Calculated properties

Hf3SiO8 (space group I-42m) | HSE06 | volume: 10.6 Å³/atom
GaNi2As (space group P21/c) | r2SCAN | volume: 13.4 Å³/atom
VHf7O16 (space group Fm-3m) | r2SCAN | volume: 10.6 Å³/atom
pseudowollastonite-type SrGeO3 | r²SCAN0 | volume: 15.8 Å³/atom [experiment: volume 15.91 Å³/atom (293 K, diffraction)]
NiCu23O24 (space group P-1) | r²SCAN+U | volume: 10.8 Å³/atom
MnVO4 (space group Imma) | r²SCAN+U | volume: 10.6 Å³/atom
cubic double perovskite WZnBa2O6 | r2SCAN | volume: 13.4 Å³/atom [experiment: volume 13.37 Å³/atom (diffraction)]
Nb12WO33 (space group C2) | r2SCAN | volume: 13.9 Å³/atom
NiS2O6F2 (space group P-3) | r²SCAN+U | volume: 13.3 Å³/atom
ZrZn8Ag16Si7O32 (space group P1) | r²SCANh | volume: 13.2 Å³/atom
Rh4C (space group R-3m), spin-paired calculation | r2SCAN | volume: 12.5 Å³/atom
Ti3Sn2O10 (space group Cmm2) | r2SCAN | volume: 11.1 Å³/atom
LiYS2 (space group R-3m) | r²SCAN+rVV10 | volume: 20.1 Å³/atom
USc3N4 (space group I4/mmm) | r2SCAN | volume: 12.3 Å³/atom
ReGa31Sb8As24 (space group R3m) | r2SCAN | volume: 24.2 Å³/atom
CdNi4Tb (space group F-43m) | r2SCAN | volume: 14.1 Å³/atom